Calculated properties

Within HISS, the magnesium cadmium mercury selenide MgCd2Hg2Se5 (I-4m2) (uniaxial strain ∥ [110]: -2.4%) is found to have a volume of 28.0 Å³ per atom.
Within DFT (PBEsol), the potassium gold fluoride KAuF6 (R-3m) is found to have a computed smallest direct gap of 2.301 eV.
the hafnium silver sulfide HfAg3S4 (P-43m) was studied in DFT (PBEsol) (remark: without LO-TO splitting), where its top optical phonon equals 360 cm⁻¹.
alpha-WP2 (uniaxial strain ∥ [100]: -1.5%) was studied in r2SCAN meta-GGA, where its volume equals 14.6 Å³ per atom. Experiment gives unstrained WP2 (C2/m) a volume of 14.60 Å³/atom (diffraction).
GaNbO4 (C2/m) (+0.75% biaxial strain in the (001) plane) was studied in r2SCAN meta-GGA, where its longest distance from O to its first shell of neighbours equals 2.193 Å and its strain normal to the (001) plane equals -0.524 %.
Zn3PbS3Te (P3m1) was studied in r2SCAN meta-GGA (remark: without LO-TO splitting), where its top optical phonon equals 326 cm⁻¹.
Within MS-B86bl, the Pd-Zn compound Pd2Zn3 (R-3m) is found to have a density of states within about 0.2 eV of the Fermi level of 0.202 states/eV per atom.
alpha-Li2O (uniaxial strain ∥ [001]: -0.5%) was studied in WC, where its energy relative to the unstrained cell equals 0.152 meV/atom and its uniaxial stress, positive in tension equals -0.967 GPa.
Within optB88-vdW, TiMoSiGe3 (C2) is found to have a volume of 15.9 Å³ per atom.
the hafnium titanium germanide HfTiGe4 (Amm2) was studied in HSE06 hybrid DFT, where its lowest optical phonon at the zone centre (negative if imaginary) equals 96.19 cm⁻¹.
Within HSE06 hybrid DFT, the Hf-Sc-Ta-Ga compound HfScTa2Ga2 (Imma) is found to have a computed band gap of 0.00 eV.
Within PET-OMAD-S (machine-learned potential), HgCdSTe (R3m) (remark: without LO-TO splitting) is found to have a top optical phonon of 255 cm⁻¹.